{"compound": "Ga₅PAs₄", "space_group": "Cm, monoclinic", "system": "neutral P-on-Ga antisite (site 5 of 5), 30-site supercell, all Δμ = 0 relative to the elemental phases", "method": "PBE+D3(BJ)", "remark": "doubtful: it includes the strain energy of another functional's geometry", "formation energy [eV]": 2.4}
{"compound": "Ti4CN", "space_group": "I-4m2", "system": "(100) surface, 8.3 Å film", "method": "DFT (PBEsol)", "surface energy [J/m2]": 2.0}
{"compound": "karelianite (vanadium(III) oxide)", "system": "(0001)-oriented surface, 9.5-Å-thick slab", "method": "DFT (PBEsol)", "mean distance to the nearest neighbour [Å]": 1.878, "distance between the film's outermost nuclei [Å]": 8.306, "shortest distance between two atoms [Å]": 1.770}
{"compound": "zinc blende cadmium(II) oxide", "method": "DFT (PBEsol)", "bulk modulus [GPa]": 105, "observed": "CdO (Fm-3m): bulk modulus = 150 GPa (powder, high-pressure X-ray diffraction)"}
{"compound": "α-Sr₂VO₄", "space_group": "I4/mmm, tetragonal", "method": "r2SCAN+rVV10", "density of states within about 0.2 eV of the Fermi level [states/eV per atom]": 0.282, "spin polarisation near the Fermi level [%]": 96.74, "largest spin moment on one atom [μB]": 0.996}
{"compound": "GaAl₄As₅", "space_group": "Imm2, orthorhombic", "system": "(010)-oriented surface, 10.1-Å-thick slab", "method": "rSCAN", "electron affinity [eV]": 4.5}
{"compound": "In₂AlNP₂", "space_group": "P3m1, trigonal", "system": "(112̄0)-oriented surface, 7.7-Å-thick slab", "method": "hybrid DFT (HSE06)", "ionization energy [eV]": 5.8}
{"compound": "L10 NiFe", "space_group": "P4/mmm", "system": "(110) surface, 8.9 Å film", "method": "DFT (PBE)", "work function [eV]": 4.6}